Calculated properties

CsCl-type TlBr (Pm-3m)
functional: LDA
elastic constant C33: 50.4 GPa
elastic constant C44: 13.5 GPa
elastic constant C66: 13.5 GPa
lab value: C44 = 7.57 GPa (cubic, single crystal, 298 K)

zinc-blende ZnSe
functional: LAK
elastic constant C33: 86.3 GPa
elastic constant C44: 45.3 GPa
elastic constant C66: 45.3 GPa
lab value: C44 = 44.1 GPa (298 K)

Na₃Li(SO₄)₂·6H₂O (R3c, #161)
functional: LDA
elastic constant C33: 68.2 GPa
elastic constant C44: 16.6 GPa
elastic constant C66: 19.3 GPa

LiSrAlF₆ (LiSAF)
functional: LDA
elastic constant C33: 111 GPa
elastic constant C44: 50.8 GPa
elastic constant C66: 33.0 GPa

wurtzite BeO
functional: BLYP
elastic constant C33: 458 GPa
elastic constant C44: 141 GPa
elastic constant C66: 160 GPa
lab value: C33 = 494 GPa (bromellite, 298 K), C44 = 153 GPa (bromellite), C66 = 167 GPa (hexagonal)

rock-salt YbS (Fm-3m, #225)
functional: PBE0
elastic constant C33: 142 GPa
elastic constant C44: 36.1 GPa
elastic constant C66: 36.1 GPa

PrAlO₃ (R-3c, #167)
functional: LAK
elastic constant C33: 431 GPa
elastic constant C44: 128 GPa
elastic constant C66: 131 GPa

V2AlC MAX phase (P63/mmc)
functional: B3LYP
elastic constant C33: 321 GPa
elastic constant C44: 147 GPa
elastic constant C66: 141 GPa

AlB2-type CrB2 (P6/mmm)
functional: rVV10
elastic constant C33: 431 GPa
elastic constant C44: 151 GPa
elastic constant C66: 231 GPa
lab value: C33 = 343.3 GPa (single crystal, 300 K, rectangular parallelepiped resonance), C44 = 143.1 GPa (single crystal, 300 K, rectangular parallelepiped resonance), C66 = 233.2 GPa (single crystal, 300 K, rectangular parallelepiped resonance)

monoclinic CaSi₂O₅
functional: revPBE
elastic constant C33: 325 GPa
elastic constant C44: 36.7 GPa
elastic constant C66: 86.7 GPa

chromite (FeCr₂O₄)
functional: optB88-vdW
elastic constant C33: 243 GPa
elastic constant C44: 73.6 GPa
elastic constant C66: 73.6 GPa
lab value: C44 = 116.7 GPa (chromite, single crystal, 298 K)

brucite Mg(OH)2 (P-3m1)
functional: optB88-vdW
elastic constant C33: 64.2 GPa
elastic constant C44: 26.2 GPa
elastic constant C66: 57.5 GPa
lab value: C33 = 46.3 GPa (brucite, trigonal, single crystal, 300 K, Brillouin scattering), C44 = 21.7 GPa (brucite, trigonal, single crystal, 300 K, Brillouin scattering)

L12 ZrRh₃
functional: PBEsol
elastic constant C33: 355 GPa
elastic constant C44: 161 GPa
elastic constant C66: 161 GPa

zinc-blende HgTe
functional: MS2
elastic constant C33: 53.3 GPa
elastic constant C44: 21.1 GPa
elastic constant C66: 21.1 GPa
lab value: C44 = 20.4 GPa (single crystal, 290 K)

hexagonal MgB₂
functional: SCAN
elastic constant C33: 275 GPa
elastic constant C44: 75.2 GPa
elastic constant C66: 198 GPa

cubic SrF₂
functional: PBE+D3
elastic constant C33: 119 GPa
elastic constant C44: 29.2 GPa
elastic constant C66: 29.2 GPa
lab value: C44 = 31.7 GPa (cubic, single crystal, 298 K)